DFT results

We ran PBEsol on Ba₂Sr₂Bi₂O (space group I4/mmm) and found that its electron effective mass m* is 0.17 m₀.

When CaF2 (space group P42/mnm) is calculated with PBEsol, the lowest ω_opt(Γ) (< 0 if imaginary) is 50.01 cm^-1.

Experiment gives CoSc2 (I4/mcm) a = 6.377, c = 5.618 Å (diffraction). When CoSc2 (space group I4/mcm) is calculated with PBEsol, the D_calc is 4.616 g/cm^3, the average nearest-neighbour interatomic distance is 2.674 angstrom, the lattice parameter a is 6.214 angstrom, the unit-cell parameter c is 5.547 angstrom and the avg. NN distance at the Sc site (15 neighbors) is 3.136 angstrom.

We ran BLYP+D3 on F (space group R-3m) (P = 1.5 GPa) and found that its volume per atom is 13.1 A^3/atom.

We ran r2SCAN on LiNaAl₂S₄ (space group I-4) and found that its electron effective mass m* is 0.52 m₀.

We ran HSE06 on ScAu₄Al (space group F-43m) (remark: without LO-TO splitting) and found that its highest phonon wavenumber at q = 0 (without LO–TO splitting) is 245 cm^-1.

When ordered ZrW₀.₅Mo₁.₅ (space group R-3m) is calculated with rev-vdW-DF2, the electronic density of states near the Fermi level (within about 0.2 eV) is 0.537 states/eV per atom.

When In2Ga2NSb3 (space group Cm) (at 3 GPa) is calculated with r2SCAN, the lattice parameter a is 13.62 angstrom, the b lattice parameter is 4.146 angstrom, the unit-cell parameter c is 7.232 angstrom, the D_calc is 6.201 g/cm^3, the average nearest-neighbour interatomic distance is 2.330 angstrom and the avg. NN distance at the N site (4 neighbors) is 2.182 angstrom.

When Co₂Si (space group Fm-3m) (-2% (001) biaxial strain) is calculated with PBEsol, the net spin moment is 0.16 Bohr magnetons per atom.

When W₃Fe₅ (space group P4/mmm) (P = 4.5 GPa) is calculated with PBEsol+SOC, the electronic density of states near the Fermi level (within about 0.2 eV) is 0.802 states/eV per atom, the largest atomic spin magnetic moment is 2.037 Bohr magnetons and the magnitude of the largest atomic orbital magnetic moment is 0.096 Bohr magnetons.

When TaNiAs (space group P-62m) is calculated with HSE06 (remark: doubtful: it includes the strain energy of another functional's geometry), the formation energy per atom is -0.47 eV per atom.

When Li₂MgHfSe₄ (space group P2/m) is calculated with PBEsol, the polycrystalline transverse sound velocity is 2.365 km s⁻¹ and the Debye temperature from elastic constants is 288.2 K.

When Ta₂AuSi (space group P4/mmm) is calculated with HSE06, the electronic density of states near the Fermi level (within about 0.2 eV) is 0.378 states/eV per atom and the ⟨v_F⟩ is 5.455 10⁵ m/s.

When V₈NiPd₂Pt (space group C2/m) is calculated with vdW-DF-cx, the theoretical energy band gap is 0.00 eV.

When Sr₃MgO₄ (space group Cmmm) is calculated with r2SCAN, the D_calc is 4.760 g/cm^3, the average nearest-neighbour interatomic distance is 2.402 angstrom, the lattice parameter a is 7.028 angstrom, the b lattice parameter is 9.863 angstrom, the unit-cell parameter c is 3.534 angstrom and the average distance between Sr and its 6 nearest neighbours is 2.523 angstrom.

When AgCuGa₂Te₂S₂ (space group C2) is calculated with PET-MAD-S 1.6+D3(BJ) (machine-learned potential), the polycrystalline transverse sound velocity is 2.033 km s⁻¹ and the Debye temperature from elastic constants is 236.6 K.

We ran PBEsol on KLi₂F₃ (space group Immm) and found that its lowest ω_opt(Γ) (< 0 if imaginary) is 125.9 cm^-1.

When V₂Mn₃Al (space group Cmmm) (uniaxial [100] strain of -0.8%) is calculated with PBEsol (remark: doubtful; without LO-TO splitting), the highest phonon wavenumber at q = 0 (without LO–TO splitting) is 441 cm^-1.

When hcp Ag (applied [11-20]–[0001] shear of +2.25%) is calculated with mBEEF, the electronic density of states near the Fermi level (within about 0.2 eV) is 0.271 states/eV per atom, the ⟨v_F⟩ is 14.05 10⁵ m/s, the energy relative to the unstrained structure is 0.401 meV atom⁻¹ and the shear stress σ_s is 0.457 GPa.

When BaBO₃ (space group P1) is calculated with HSE06, the theoretical E_g^dir is 5.799 eV.

When Cs₂Al₂N₂S (space group C2/m) is calculated with mBJ (remark: doubtful), the orientationally averaged effective hole mass (harmonic average) is 1.106 m₀.

When Rb4HFBr2 (space group P2/m) is calculated with HSE06, the Debye temperature from elastic constants is 153.4 K.

When LaAl₂Ge₂ (space group P-3m1) is calculated with HSE06, the lowest ω_opt(Γ) (< 0 if imaginary) is 102.5 cm^-1.

When GaNbO₄ (space group P2₁2₁2) (constrained to the AlNbO₄ lattice) is calculated with revTPSS, the theoretical E_g^dir is 2.445 eV.